compound  symmetry  case  method  remark  result  observed
hafnium disulphide  P-3m1  1T polytype, pulled in tension in the [10-10] direction, other stresses relaxed  HSE06 on r2SCAN+rVV10 geometries  past the first instability in r2SCAN+rVV10; on a coarse k-mesh that may miss the band edges  E<sub>g</sub> at the r2SCAN+rVV10 peak stress 1.41 eV  -
Σ9 (771)/(-5-57)[1-10] asymmetric tilt grain boundary in rock-salt MgO  -  -  HSE06  from thin grains and few k-points, so it can be tenths of an eV off; the two grains' band edges are offset, which narrows the gap  calculated forbidden gap 4.38 eV; highest filled level measured from the bulk valence band maximum 0.97 eV; E<sub>LUL</sub> − E<sub>CBM</sub>,bulk -1.15 eV  -
triniobium aluminide  Pm-3n  unsupported Ø 0.58 nm nanowire with [110] axial orientation, made, wire stoichiometry Al<sub>3</sub>Nb<sub>8</sub>, 11 atoms in the 1D unit cell  r²SCAN  partly reconstructed from the ideal cut; magnetic here, unlike the bulk, perhaps spuriously; functionals differ widely on its moments  calculated energy gap 0.14 eV  undoped Nb3Al (Pm-3n): band gap 0 eV (a metal, no gap)
magnesium aluminum oxide  Fd-3m  spinel structure, shear on (111) along [1-10], other stresses relaxed  HSE06 on r2SCAN geometries  past the first instability in r2SCAN; on a coarse k-mesh that may miss the band edges  band-gap energy at the highest point of the r2SCAN stress–strain curve 6.03 eV  -
tungsten(IV) selenide  P6<sub>3</sub>/mmc  2H, uniaxial tensile stress along [10-10]  HSE06 on r2SCAN+rVV10 geometries  on a coarse k-mesh that may miss the band edges  E<sub>g</sub> at the r2SCAN+rVV10 peak stress 0.86 eV  -